* Mo3S4Se2, sheet, -1% biaxial strain in its plane: SevenNet-0 (machine-learned potential) (remark: without LO-TO splitting) highest optical phonon frequency at Γ 422 cm⁻¹
* AlCdS2Cl (P2/m, monoclinic): LDA (remark: without LO-TO splitting) highest optical phonon frequency at Γ 474 cm⁻¹
* MoTiC (P3m1, trigonal): SevenNet-0 (machine-learned potential) (remark: without LO-TO splitting) highest optical phonon frequency at Γ 580 cm⁻¹
* 2H-WSe2, -2% biaxial strain in the (0001) plane: optB88-vdW (remark: without LO-TO splitting) highest optical phonon frequency at Γ 300 cm⁻¹; vs lab value: unstrained WSe2 (P63/mmc): highest zone-centre phonon 310 cm⁻¹ (resonant Raman scattering)